* Co2Cu2Al [Imm2], -0.5% uniaxial strain along [100]: PBEsol longest distance from Co to its first shell of neighbours 2.718 Å
* 2H-WSe2 [P6_3/mmc, #194], under 6 GPa pressure: optB88-vdW volume 19.6 Å³ per atom [experiment: WSe2 (P63/mmc) at ambient pressure: volume = 20.26 Å³/atom (diffraction)]
* Pt4PbBi2Sb [Pmm2, #25], (001) in-plane biaxial strain of -1.5%: PBE volume 22.7 Å³ per atom
* ordered Sn0.5Si0.5O2 [C2, #5], +0.5% uniaxial deformation along [010]: MACE-MPA-0 (machine-learned potential) volume 18.6 Å³ per atom